Calculated properties

| Compound | Space group | System | Method | Volume [Å³/atom] | observed |
|---|---|---|---|---|---|
| SiO2 | P2_1/c | -1.5% isotropic strain within the (100) plane | DFT (PBEsol) | 14.7 | unstrained SiO2 (P3221): volume = 12.56 Å³/atom (diffraction) |
| CaCu2GaSi | I4mm | - | hybrid DFT (HSE06) | 17.3 | - |